{"compound": "ferroelectric lithium metatantalate", "space_group": "R3c", "system": "-1.6% uniaxial strain along [0001]", "method": "DFT (PBEsol)", "a-axis lattice constant [Å]": 5.164, "lattice parameter c [Å]": 13.55, "calculated density [g/cm³]": 7.509, "average nearest-neighbor distance [Å]": 1.941, "minimum first-shell coordination distance d_min of Li [Å]": 2.037, "first-shell Li bond distance (max.) [Å]": 2.281, "measured": "unstrained LiTaO3 (R3c): density = 7450 kg/m³, or 7.45 g/cm³ (single crystal, trigonal 3m); unstrained LiTaO3 (rhombohedral R3c): a = 5.154, c = 13.784 Å"}
{"compound": "ZnHg4CdSe6", "space_group": "Cm", "system": "on the lattice of CdHg4ZnS6", "method": "r2SCAN meta-GGA", "theoretical lowest direct bandgap [eV]": 0.727}
{"compound": "moncheite (platinum ditelluride)", "method": "rev-vdW-DF2", "remark": "doubtful", "mean magnitude of the group velocity on the Fermi surface [10⁵ m/s]": 5.221}
{"compound": "Ga3N2P", "space_group": "P3m1", "method": "DFT (PBE)", "N(E) within ~0.4 eV of E_F [states/eV per atom]": 0.052}
{"compound": "Sn2TiS6", "system": "two-dimensional crystal, -1.5% biaxial strain in its plane", "method": "DFT-LDA", "IP [eV]": 6.35}
{"compound": "vacancy-ordered double perovskite Cs2TeCl6", "space_group": "Fm-3m", "method": "r2SCAN meta-GGA", "remark": "without LO-TO splitting", "highest phonon wavenumber at q = 0 (without LO–TO splitting) [cm-1]": 280, "measured": "highest zone-centre phonon = 286 cm⁻¹ (powder, Raman)"}
{"compound": "Ga2Ni9Nb", "space_group": "P4/mmm", "system": "+2% biaxial strain in the (001) plane", "method": "DFT (PBEsol)", "strain-induced change in total energy [meV atom⁻¹]": 6.004, "average in-plane stress (tensile positive) [GPa]": 4.341}
{"compound": "TaTiSi4", "space_group": "F222", "system": "-4.5% biaxial strain in the (001) plane", "method": "DFT (PBE)", "a-axis lattice constant [Å]": 4.602, "cell length b [Å]": 7.960, "lattice parameter c [Å]": 8.817, "calculated density [g/cm³]": 7.016, "average nearest-neighbor distance [Å]": 2.540, "minimum first-shell coordination distance d_min of Ta [Å]": 2.596}
{"compound": "GaGe2SbTe5", "space_group": "P3m1", "method": "DFT (PBEsol)", "N(E) within ~0.2 eV of E_F [states/eV per atom]": 0.301}
{"compound": "ordered Mg0.5Zn0.5WO4", "space_group": "P2", "method": "DFT (PBE)", "conduction-band effective mass [m_0]": 1.73}
{"compound": "Nb4Se3", "space_group": "R-3m", "method": "PET-OMat-S (machine-learned potential)", "remark": "without LO-TO splitting", "highest phonon wavenumber at q = 0 (without LO–TO splitting) [cm-1]": 254}
{"compound": "PbSnSi6", "space_group": "P-42m", "method": "DFT (PBEsol)", "lowest zone-center optical phonon frequency (negative if imaginary) [cm-1]": 54.36}
{"compound": "beta-GaAlO3", "space_group": "C2/m", "system": "-1.2% biaxial strain in the (010) plane", "method": "DFT (PBE)", "conduction-band effective mass [m_0]": 0.32}
{"compound": "Zn4CdMgO6", "space_group": "Cm", "system": "-0.8% uniaxial strain along [010]", "method": "DFT (PBE)", "a-axis lattice constant [Å]": 17.56, "cell length b [Å]": 3.311, "lattice parameter c [Å]": 5.374, "calculated density [g/cm³]": 5.254, "average nearest-neighbor distance [Å]": 2.008, "minimum first-shell coordination distance d_min of Mg [Å]": 1.947}
{"compound": "ordered W0.75Mo0.25O3", "space_group": "P4", "system": "-0.5% biaxial strain in the (001) plane", "method": "DFT (PBEsol)", "V/N [A^3/atom]": 13.4}
{"compound": "ZnCdMgO3", "space_group": "P3m1", "system": "-3% biaxial strain in the (0001) plane, other dimensions held", "method": "PET-OMat-S (machine-learned potential)", "strain-induced change in total energy [meV atom⁻¹]": 22.38, "average in-plane stress (tensile positive) [GPa]": -11.50}
{"compound": "Au3CuNi2Sn2", "space_group": "Amm2", "method": "DFT (PBE)", "theoretical energy gap [eV]": 0.00}
{"compound": "GaAuPAs", "space_group": "R3m", "method": "DFT-LDA", "E_form [eV per atom]": 0.05}
{"compound": "GaCuBr4", "space_group": "P2/m", "method": "r2SCAN+D3(BJ)", "conduction-band effective mass [m_0]": 1.02}
{"compound": "nevskite (bismuth monoselenide)", "method": "PBE+D3(BJ)", "a-axis lattice constant [Å]": 4.219, "lattice parameter c [Å]": 22.57, "calculated density [g/cm³]": 8.247, "average nearest-neighbor distance [Å]": 2.933, "minimum first-shell coordination distance d_min of Bi [Å]": 2.869, "first-shell Bi bond distance (max.) [Å]": 3.402, "measured": "a = 5.99 Å (298 K), density = 7.98 g/cm³"}
{"compound": "ordered In0.2Ga0.2Al0.6As", "space_group": "R3m", "method": "PBEsol+D3(BJ)", "hole effective mass (harmonic mean over directions) [m_0]": 0.135}
{"compound": "ordered CdS0.5Se0.5", "space_group": "P3m1", "method": "PBE+D4", "lowest zone-center optical phonon frequency (negative if imaginary) [cm-1]": 30.50}
{"compound": "gallium monosulfide", "system": "two-dimensional crystal, +3% biaxial strain in its plane", "method": "DFT (PBEsol)", "strain-induced change in total energy [meV atom⁻¹]": 14.91, "mean in-plane 2D stress (positive = tensile) [N/m]": 2.814}
{"compound": "CsAu", "space_group": "Pm-3m", "method": "DFT (PBEsol)", "V/N [A^3/atom]": 36.3, "measured": "volume = 38.60 Å³/atom (293 K, diffraction)"}